Calculated properties

Calculations on KCu3Se2 (C2/m) with DFT-r2SCAN yield an average volume per atom of 19.6 Å^3/atom.
Calculations on CdZrF6 (Fm-3m) (compare: mixture) with RPBE yield a volume calculated with the RPBE functional of 20.28 Å^3/atom and an energy of formation E_f at the RPBE level of -3.125 eV per atom.
Calculations on Be2Cr3F13 (R-3m) with r2SCAN+U yield an average volume per atom of 19.2 Å^3/atom.
Experiment gives BPO4 (P3121) a volume of 9.48 Å³/atom (diffraction). With DFT-r2SCAN, we obtain for BPO4 (P6_1) an average volume per atom of 10.8 Å^3/atom.
In experiments on PbTe (Fm-3m), the bulk modulus is 41.1 GPa (single crystal, 303.2 K, from single-crystal elastic constants). With DFT-r2SCAN, we obtain for altaite (PbTe) a bulk modulus K of 42 GPa.
With r2SCAN+rVV10, we obtain for PaO2Cl (Cmcm) (no spin) a ρ of 6.35 g/cc and a cohesive energy of 6.88 eV per atom.
Calculations on PbIBr (Pnma) with DFT-HSE06 yield a calculated E_gap of 3.47 eV.
With r2SCAN+U, we obtain for Li2LaNiO4 (I-42m) a maximum on-site magnetic moment of 1.92 μB, a net magnetization of 0.38 T and an energy by which FM order is favored over the best competing order of 8 meV per magnetic atom.
Calculations on Ce3Sn (Pm-3m) with DFT-r2SCAN yield a bulk modulus K of 38 GPa.
Calculations on ordered Ba0.5Ca0.5MnAs2 (Pmn2_1) with DFT-r2SCAN yield a magnetic moment of 0.00 μB per atom.
With DFT-r2SCAN, we obtain for ThOs2Sn (Fm-3m) a formation energy per atom of 0.12 eV per atom.
Calculations on Ba2CdTeO6 (R-3) with DFT-PBE yield a magnetic moment of 0.00 μB per atom.
Calculations on Pa2OsAs (R-3m) with DFT-PBEsol yield an isochoric thermal pressure coefficient γ_V at room temperature calculated with PBEsol of 2.56 MPa/K.
Calculations on BaPbO2 (Fdd2) with rev-vdW-DF2 yield an average volume per atom of 19.9 Å^3/atom.
With DFT-HSE06, we obtain for ZrNbO4F (P222_1) a calculated smallest direct band-gap energy E_g,dir of 4.74 eV.
Calculations on Sr2PdCu3 (P6/mmm) with DFT-r2SCAN yield an average volume per atom of 22.2 Å^3/atom.
Calculations on Ba2CrO4 (Pnma) with DFT-r2SCAN yield a magnetic moment of 0.00 μB per atom.
Calculations on KCuSe (P6_3/mmc) with DD-r2SCANH with spin-orbit coupling yield a calculated E_gap of 1.57 eV.
Calculations on KGeH3 (P2_1/m) with DFT-r2SCAN yield a formation energy per atom of -0.18 eV per atom.
Calculations on Mn4FeCo7Si4 (Amm2) with DFT-r2SCAN yield an average volume per atom of 11.1 Å^3/atom.
With DFT-HSE06, we obtain for Sr2PtH4 (I4/mmm) a calculated smallest direct band-gap energy E_g,dir of 1.88 eV.
With r2SCAN+rVV10, we obtain for Ag2ZnSnTe4 (I-4) an average volume per atom of 31.6 Å^3/atom.
Calculations on FeOCl·2H2O (P2_1) with DFT-PBE yield a maximum on-site magnetic moment of 3.12 μB, a net magnetization of 0.00 T and an energy by which FM order is favored over the best competing order of -626 meV per magnetic atom.
With r2SCAN+U, we obtain for HgCdCoWO6 (P1) an average volume per atom of 14.5 Å^3/atom.